Simulation summary

PBEsol gives NaLiRaSnSe₄ [I-4] an average volume per atom of 28.4 Å³ per atom.
B1WC predicts that Sc₅AgSe₈ [F-43m] has an average volume per atom of 24.6 Å³ per atom.
r²SCAN predicts that Cd4SnS5 [I4/mmm] (at 2 GPa) has an average volume per atom of 20.6 Å³ per atom.
TM predicts that wurtzite boron antimonide has an average volume per atom of 17.6 Å³ per atom.
r²SCAN gives CsK₂Tl₃I₆ [Cm] an average volume per atom of 46.8 Å³ per atom.
LDA predicts that LuTaN₂O [Fmm2] has an average volume per atom of 11.8 Å³ per atom.
PET-OMAD-S (machine-learned potential) predicts that TeO3 [R-3c] (at 4 GPa) has an average volume per atom of 11.7 Å³ per atom. In experiments on TeO3 (R-3c) at ambient pressure, the volume is 11.27 Å³/atom (diffraction).
PET-OMAD-S (machine-learned potential) gives RbLi₂YCl₆ [R-3] an average volume per atom of 28.3 Å³ per atom.
PBEsol predicts that Cd7Sn [Fm-3m] has an average volume per atom of 21.8 Å³ per atom.
PBEsol gives IrN2 [P21/c] (-0.75% uniaxial strain along [100]) an average volume per atom of 9.0 Å³ per atom.
AM05 predicts that Ag₂SnSTe₂ [Cmc2₁] has an average volume per atom of 30.0 Å³ per atom.
r2SCAN+D4 gives SrAlGaS₂Se₂ [Ama2] an average volume per atom of 25.0 Å³ per atom.